DFT results

At the SCAN level, the yttrium scandium gallium nitride Y3Sc2GaN6 in Pmm2, no. 25 shows a calculated energy band gap of 0.77 eV.
At the DFT (PBEsol) level, Ba4TiRuO8 in Cmmm (-1.5% uniaxial strain along [010]) shows a D(E) averaged from about 0.4 eV below to about 0.4 eV above E_F of 0.263 states/eV per atom, a DOS spin polarization near E_F of -89.97 %, a largest atomic spin magnetic moment of 1.306 μB, an energy difference ΔE with respect to the unstrained lattice of 1.744 meV/atom and a uniaxial stress (tension positive) of -2.476 GPa.
According to r2SCAN-L, Cu9Ni2Au intermetallic in P4/mmm, no. 123 (on the lattice of Pd9Ni2Au) has a D(E) averaged from about 0.4 eV below to about 0.4 eV above E_F of 0.746 states/eV per atom.
According to DFT (PBEsol), Mg7Sn in Fm-3m (+3% biaxial strain in the (001) plane) has a D(E) averaged from about 0.2 eV below to about 0.2 eV above E_F of 0.416 states/eV per atom, an energy difference ΔE with respect to the unstrained lattice of 6.777 meV/atom and a ⟨σ_∥⟩ (tension positive) of 1.307 GPa.
According to SevenNet-0+D3(BJ) (machine-learned potential), Ag2ReF6 in P-3m1 (remark: doubtful: it relaxed to a cell whose proportions differ from the given one's by over 8%; without LO-TO splitting) has a highest Γ-point phonon frequency of 566 cm-1.
According to MACE-MPA-0+D3(BJ) (machine-learned potential), AgSbS2 in Pma2 has a V/N of 21.9 A^3/atom. Measurements on AgSbS2 (C2/c) find a volume of 23.17 Å³/atom (diffraction).
According to HSE06+D3, GeBr3 in R-3, no. 148 (on the lattice of GeI3) has a nearest-neighbor distance averaged over all atoms of 2.288 Å and a mean first-shell distance at the Br site of 2.288 Å.
According to hybrid DFT (HSE06), MoZrTi2O8 in P422 has a largest atomic spin magnetic moment of 1.710 μB.
At the PET-OMat-S (machine-learned potential) level, Ti5Ru3 intermetallic in P4/mmm, no. 123 (+2.4% biaxial strain in the (100) plane, other dimensions held) shows an energy difference ΔE with respect to the unstrained lattice of 20.54 meV/atom and a ⟨σ_∥⟩ (tension positive) of 8.610 GPa.
According to SCAN+rVV10, La4Ir3Sn intermetallic in Pmm2, no. 25 (at 3 GPa) has a D(E) averaged from about 0.2 eV below to about 0.2 eV above E_F of 0.581 states/eV per atom.
At the DFT-LDA level, the cesium bismuth chloride CsBiCl6 in R-3m, no. 166 (on the lattice of CsSbCl6) shows a calculated energy band gap of 0.42 eV.
At the DFT (PBEsol) level, YAgSeTe in R-3m, no. 166 shows a directional harmonic mean hole mass ⟨1/m_h*⟩⁻¹ of 0.624 m_e.
According to MS2, Ir4CoAl5 intermetallic in P4/mmm, no. 123 has a total magnetic moment per atom of 0.06 Bohr magnetons per atom.
At the rev-vdW-DF2 level, chromium silicon tritelluride in R-3, no. 148 shows a largest atomic spin magnetic moment of 3.021 μB. In the lab, it shows an ordered moment of 2.8 μB (rhombohedral van der Waals layered, single crystal, for Cr, 2 K, isothermal magnetization).
At the HSE06+D3(BJ) level, C7H3ClN2O2 in P-1, no. 2 (at 1.5 GPa) shows a calculated minimum direct energy gap of 3.733 eV.
At the SevenNet-0 (machine-learned potential) level, Mn7Ni in Pmmm (+1.5% biaxial strain in the (001) plane) shows a V/N of 10.9 A^3/atom.
At the DFT (PBEsol) level, the nickel vanadium oxide NiVO4 in P2/c, no. 13 (at 4.5 GPa) shows a D(E) averaged from about 0.4 eV below to about 0.4 eV above E_F of 0.444 states/eV per atom, a DOS spin polarization near E_F of 30.91 % and a largest atomic spin magnetic moment of 0.547 μB.
According to r2SCAN+D3(BJ), vanadium(V) sulfide in P2_1/m, no. 11 has a formation energy from the elements of -0.70 eV per atom.
At the DFT (PBEsol) level, LuNiC2 in P4/nmm shows an incompressibility of 196 GPa.
According to PET-OMat-S (machine-learned potential), Au2GeTe3 in Imm2, no. 44 has a lowest Γ-point phonon frequency excluding acoustic modes (imaginary reported as negative) of 21.66 cm-1.
According to PBEsol+DMFT, FeRh2Ga in P4/mmm has a calculated energy band gap of 0.00 eV.
At the LMBJ level, C2H7N3O2 in P-1, no. 2 shows a calculated minimum direct energy gap of 5.112 eV.
At the r2SCAN+D3(BJ)-ATM level, PdAl2 intermetallic in Fm-3m, no. 225 shows a D(E) averaged from about 0.2 eV below to about 0.2 eV above E_F of 0.365 states/eV per atom and a mean Fermi velocity ⟨v_F⟩ of 11.12 10⁵ m/s.
According to rVV10, C4H6N4O3Se2 in P-1 has a V/N of 11.3 A^3/atom.